DFT results

crystal  space group  system  functional  remark  calculated band gap Eg [eV]  lab value
zinc-blende cadmium telluride  -  -  PBE0@PBE  -  1.88  band gap 1.44 eV (cubic, direct)
WMoS3Se  P3m1, #156  -  HSE06@PBE  -  1.34  -
HfTiSe2Te2  P3m1, #156  -1% isotropic strain within the (0001) plane  PBE+D3(BJ)  -  0.00  -
LuInAsCl  -  sheet  PBE0@PBE  -  3.08  -
Hf3Ti4N7  Immm, #71  applied [100]–[010] shear of +2.4%  GGA-PBE  -  0.00  -
sphalerite-type cadmium selenide  -  at 4 GPa  GW (G0W0@PBE)  -  1.44  CdSe (zincblende, F-43m) at ambient pressure: band gap 1.7 eV (300 K)
body-centered cubic silicon  Im-3m, #229  -  LAK  -  0.00  Si (diamond cubic, Fd-3m): band gap 1.12 eV (300 K, absorptance spectroscopy with Tauc analysis)
FePdNiPt  P4/mmm  +1.2% biaxial strain in the (001) plane  r²SCAN  -  0.00  -
Ga4SbAs2P  P-42m, #111  -  PBE+SOC  doubtful: the gap is so narrow that the bands may be crossed or inverted  0.09  -
RbAuTe2  P6_3/mmc, #194  at the lattice parameters of RbYTe2  HSEsol  -  0.00  -
GeSiC2  P3m1  +3.6% biaxial strain in the (11-20) plane  GFN1-xTB (tight binding)  -  2.43  -
Fe3NiB4  Pm, #6  +2.4% isotropic strain within the (010) plane  WC  -  0.00  -
Ga3B3N4As2  P3m1, #156  at the lattice parameters of Ga3B3N4P2  optB88-vdW  -  0.00  -
Pt6GeSi2  P-62m, #189  -  GGA-PBEsol  -  0.00  -
CdSnF6  R-3  +4.5% biaxial strain in the (0001) plane, other dimensions held  GGA-PBE  -  3.75  -
La2ScVO6  P4/mmm, #123  -  GGA-PBE  -  0.00  -
MgMnF4  Cmmm, #65  uniaxially strained by +2% along [010]  HSE06  -  5.12  -
Sc2YAlO6  R3, #146  at the lattice parameters of Sc2InAlO6  PBE0  -  7.03  -
PbCaHf2O6  P4/mmm, #123  -  PBE0@PBE  -  5.16  -
GeTaCSn  P3m1, #156  -  SCAN  -  0.00  -
AlBN2  P3m1, #156  -1% isotropic strain within the (0001) plane  WC  -  3.65  -
NiVS4  P-6m2  -  GGA-PBEsol  -  0.00  -
Sc3GaO6  R3  -  PBEsol0  -  6.86  -
rutile-type silica  -  -  HSE06  -  7.69  optical gap 8.75 eV (single crystal, 290 K, optical absorption threshold)
SnWO5  Pmc21  +1% biaxial strain in the (100) plane  HSE06  -  3.70  -
GeSi5N8  I-4  -  PBE0@PBE  -  5.80  -
Sc3InN4  R-3m  +1.5% uniaxial strain along [1-100], other dimensions held  WC  -  0.60  -
2H-SiC  P63mc  -  HSEsol  -  3.12  band gap 3.2 eV (2H)
HfTiO4 (hafnium titanate)  P2_1/m, #11  -  LDA  -  3.14  HfTiO4 (orthorhombic, Pbcn): optical gap 3.42 eV (film, as deposited, indirect allowed transition, XPS Hf:Ti 0.48:0.52, optical absorption)
ZnSiN2 (zinc silicon nitride)  P3m1, #156  -  PBE+D3(BJ)  -  0.73  -
La2ZnTi3O10  I-4m2, #119  at 12 GPa  GGA-PBE  -  1.85  -
Tl4Ga4S3Se5  P3m1  -2% biaxial strain in the (0001) plane  GGA-PBE  -  0.34  -